* Ni$_2$AuGa (P4/mmm): r2SCAN+rVV10 density of states within about 0.2 eV of the Fermi energy 0.466 states/eV per atom, ⟨v$_F$⟩ 2.200 10⁵ m/s
* Sc$_2$Te$_3$ (scandium(III) telluride) (C2/c), P = 4 GPa: DFT-r2SCAN density of states within about 0.2 eV of the Fermi energy 0.035 states/eV per atom
* TaV$_2$Mo$_5$ (I4/mmm), with the lattice vectors of TaNb$_2$Mo$_5$: r2SCAN+SOC density of states within about 0.2 eV of the Fermi energy 0.564 states/eV per atom
* TaCrSiC3 (P3m1), on the lattice of TaMoSiC3: DFT-HSE06 density of states within about 0.2 eV of the Fermi energy 0.250 states/eV per atom, spin polarisation in the vicinity of the Fermi level -49.55 %, largest local magnetic moment (spin contribution) 2.397 Bohr magnetons
* Zr$_4$W (I4/m), with the lattice vectors of Ti$_4$W: GAM density of states within about 0.2 eV of the Fermi energy 1.127 states/eV per atom
* Fe$_4$Co$_5$ (I4/mmm), with the lattice vectors of Fe$_4$Pd$_5$: HISS (remark: doubtful: it relaxed to a cell whose proportions differ from the given one's by over 8%) density of states within about 0.2 eV of the Fermi energy 0.175 states/eV per atom, spin polarisation in the vicinity of the Fermi level 29.49 %, largest local magnetic moment (spin contribution) 3.430 Bohr magnetons
* YSc$_2$Ni$_3$ (P4/mmm), with the lattice vectors of YSc$_2$Pd$_3$: DFT-HSE06 density of states within about 0.2 eV of the Fermi energy 0.605 states/eV per atom
* ZrCrAu$_8$ (P4/m): DFT-PBEsol density of states within about 0.2 eV of the Fermi energy 0.381 states/eV per atom, isotropic shear modulus μ (Hill approximation) 44.58 GPa, Hill-averaged Young's modulus 122.8 GPa, stiffness matrix element C11 208.4 GPa, stiffness matrix element C12 140.8 GPa, stiffness matrix element C13 150.8 GPa
* CaMgIn (I4/mmm): WC density of states within about 0.2 eV of the Fermi energy 0.706 states/eV per atom
* HfNbZnIn (P4mm): mBEEF density of states within about 0.2 eV of the Fermi energy 0.556 states/eV per atom, ⟨v$_F$⟩ 4.012 10⁵ m/s
* AgCu$_2$Bi (Pmmn), with the lattice vectors of InCu$_2$Bi: N12 density of states within about 0.2 eV of the Fermi energy 0.431 states/eV per atom
* ZnGeSb (P-3m1): DFT-HSE06 density of states within about 0.2 eV of the Fermi energy 0.141 states/eV per atom, stiffness matrix element C11 103.0 GPa, stiffness matrix element C12 53.37 GPa, stiffness matrix element C13 2.47 GPa, stiffness matrix element C33 31.21 GPa, stiffness matrix element C44 -19.61 GPa
* LiZrBi (P4/nmm), on the lattice of ScZrBi: DFT-HSE06 density of states within about 0.2 eV of the Fermi energy 0.609 states/eV per atom
* Hg4BeS4Te (Imm2): DFT-r2SCAN density of states within about 0.2 eV of the Fermi energy 0.084 states/eV per atom
* In4NAs2Sb (R3m): r2SCAN+rVV10 density of states within about 0.2 eV of the Fermi energy 0.097 states/eV per atom
* HfTaSi$_2$ (P4/mmm), with the lattice vectors of HfTaAl$_2$: DFT-HSE06 density of states within about 0.2 eV of the Fermi energy 0.457 states/eV per atom
* TiNiCuAl (F-43m), +1% equibiaxial strain in (001): vdW-DF-C09 density of states within about 0.2 eV of the Fermi energy 0.512 states/eV per atom, ⟨v$_F$⟩ 3.108 10⁵ m/s, E$_{strain}$ 1.410 meV atom⁻¹, mean in-plane stress σ$_∥$ (positive = tensile) 1.669 GPa
* YCo$_2$Ge$_2$ (I4/mmm): BEEF-vdW density of states within about 0.2 eV of the Fermi energy 0.698 states/eV per atom
* Ni$_2$Al (Fd-3m): TPSS density of states within about 0.2 eV of the Fermi energy 1.086 states/eV per atom
* gamma′-Ni3Al (Pm-3m), +1.6% biaxial strain in the (001) plane: DFT-r2SCAN density of states within about 0.2 eV of the Fermi energy 0.572 states/eV per atom, ⟨v$_F$⟩ 3.077 10⁵ m/s, spin polarisation in the vicinity of the Fermi level -62.66 %, largest local magnetic moment (spin contribution) 0.366 Bohr magnetons, E$_{strain}$ 3.836 meV atom⁻¹, mean in-plane stress σ$_∥$ (positive = tensile) 3.362 GPa; vs expt.: unstrained Ni3Al (cubic Cu3Au type (L1_2), Pm-3m): ordered moment = 0.075 μB (for Ni, magnetisation)
* B2 ZnMn, with the lattice vectors of TaMn: DFT-r2SCAN density of states within about 0.2 eV of the Fermi energy 0.511 states/eV per atom, ⟨v$_F$⟩ 5.971 10⁵ m/s, spin polarisation in the vicinity of the Fermi level -43.71 %, largest local magnetic moment (spin contribution) 3.861 Bohr magnetons; vs expt.: unstrained Mn0.50Zn0.50 (alloy, β1, CsCl type, Pm-3m): ordered moment = 3.4 μB (for Mn, canted, total Mn moment, neutron diffraction)
* NiAgAl (Cmcm): DFT-PBEsol density of states within about 0.2 eV of the Fermi energy 0.423 states/eV per atom, isotropic shear modulus μ (Hill approximation) 39.40 GPa, Hill-averaged Young's modulus 107.5 GPa, VRH Poisson's ratio 0.364, polycrystalline longitudinal sound velocity 4.875 km/s, transverse wave speed c$_T$ in a polycrystalline solid 2.251 km/s
* cubic perovskite BaMoO$_3$ (Pm-3m), under uniaxial strain of -2% in the [111] direction: DFT-HSE06 density of states within about 0.2 eV of the Fermi energy 0.316 states/eV per atom, E$_{strain}$ 3.734 meV atom⁻¹, uniaxial normal stress (compression negative) -4.680 GPa
* Ti$_3$VC$_2$Si$_2$ (P3m1), with the lattice vectors of Ti$_3$VC$_2$Ge$_2$: r2SCAN+rVV10 density of states within about 0.2 eV of the Fermi energy 0.556 states/eV per atom
* MoNi (Pmma), with the lattice vectors of MoIr: DFT-r2SCAN density of states within about 0.2 eV of the Fermi energy 0.996 states/eV per atom, ⟨v$_F$⟩ 2.921 10⁵ m/s
* PdTe$_5$ (P2/m), strained +1.8% in shear between [100] and [010]: DFT-PBEsol density of states within about 0.2 eV of the Fermi energy 0.435 states/eV per atom, E$_{strain}$ 1.124 meV atom⁻¹, shear stress σ$_s$ 0.684 GPa
* HfZrSe$_2$Te$_2$ (P-3m1): r2SCAN+D3(BJ) density of states within about 0.2 eV of the Fermi energy 0.202 states/eV per atom
* Hf$_2$RuCu (Fm-3m), under uniaxial strain of +0.8% in the [110] direction: MS-PBEl density of states within about 0.2 eV of the Fermi energy 0.686 states/eV per atom, ⟨v$_F$⟩ 3.772 10⁵ m/s
* RhPt$_5$ (C2/m): DFT-PBEsol density of states within about 0.2 eV of the Fermi energy 1.816 states/eV per atom, isotropic shear modulus μ (Hill approximation) 85.16 GPa, Hill-averaged Young's modulus 232.7 GPa, VRH Poisson's ratio 0.366, polycrystalline longitudinal sound velocity 4.470 km/s, transverse wave speed c$_T$ in a polycrystalline solid 2.054 km/s
* HfPtNiGa (F-43m): SOGGA density of states within about 0.2 eV of the Fermi energy 0.612 states/eV per atom, ⟨v$_F$⟩ 4.286 10⁵ m/s
* SrRhAs (P6$_3$/mmc): GAM density of states within about 0.2 eV of the Fermi energy 1.019 states/eV per atom, isotropic shear modulus μ (Hill approximation) 23.69 GPa, Hill-averaged Young's modulus 62.92 GPa, stiffness matrix element C11 120.9 GPa, stiffness matrix element C12 78.04 GPa, stiffness matrix element C13 31.90 GPa
* Nb$_2$W$_2$C$_3$ (Imm2): DFT-r2SCAN density of states within about 0.2 eV of the Fermi energy 0.415 states/eV per atom